Simulation summary

tetragonal CsPb2Br5 (I4/mcm) / MS2 / cell length a 8.451 Å / cell parameter along the c axis 15.677 Å; vs experiment: a = 8.48, c = 15.25 Å (body-centered tetragonal, 300 K)
LiBa4Ga5Se12 (P-421c) / LAK / cell length a 13.899 Å / cell parameter along the c axis 6.645 Å; vs experiment: a = 13.591, c = 6.515 Å (93 K, diffraction)
L21 Ru2MnSi / PBEsol / cell length a 5.846 Å; vs experiment: a = 5.887 Å (L21, 298 K)
orthorhombic LaInO3 (Pnma) / PBEsol / cell length a 5.942 Å / length of lattice vector b 8.217 Å / cell parameter along the c axis 5.701 Å; vs experiment: a = 5.722 Å (orthorhombic perovskite, a, setting, on the paper's own axes)
alpha-V2O5 (Pmmn) / AM05 / cell length a 3.543 Å / length of lattice vector b 11.389 Å / cell parameter along the c axis 4.920 Å; vs experiment: a = 11.52 Å (oP14, on the paper's own axes)
CeSi (Pnma) / LDA / cell length a 8.116 Å / length of lattice vector b 3.795 Å / cell parameter along the c axis 5.655 Å; vs experiment: a = 8.301, b = 3.966, c = 5.965 Å (295 K, neutron powder diffraction, on the paper's own axes)
RbCoF3 (Pm-3m) / r2SCAN / cell length a 4.111 Å; vs experiment: a = 4.138 Å (cubic perovskite, 298 K)
HgCr2Se4 (Fd-3m) / r²SCAN+D3 (remark: D3 may have made this false) / cell length a 10.759 Å; vs experiment: a = 10.725 Å (spinel)
NdIr2 (Fd-3m) / r2SCAN / cell length a 7.648 Å; vs experiment: a = 7.605 Å (C15 Cu2Mg type)
Ba2ZnV2O8 (P2_1/c) / AM05 / cell length a 7.951 Å / length of lattice vector b 16.134 Å / cell parameter along the c axis 6.148 Å / β 90.34 deg
IrSn2 (Fm-3m) / vdW-DF-cx / cell length a 6.360 Å; vs experiment: a = 6.34 Å (fluorite, 298 K)
C15 LuRh2 (Fd-3m) / HSEsol / cell length a 7.342 Å; vs experiment: a = 7.355 Å (diffraction)
Al2SiO4(OH)2 (Pnma) / vdW-DF3-opt2 / cell length a 9.004 Å / length of lattice vector b 8.560 Å / cell parameter along the c axis 4.678 Å
rock-salt VN (Fm-3m) / OFR2 / cell length a 4.090 Å; vs experiment: a = 4.139 Å (face centred cubic)
InPS4 (I-4) / revPBE / cell length a 6.039 Å / cell parameter along the c axis 9.252 Å; vs experiment: a = 5.623 Å (tetragonal)
α-MnMoO4 (C2/m) / BEEF-vdW / cell length a 10.636 Å / length of lattice vector b 9.689 Å / cell parameter along the c axis 7.229 Å / β 105.71 deg; vs experiment: a = 10.469, b = 9.516, c = 7.143 Å (single crystal, single-crystal X-ray diffraction, on the paper's own axes)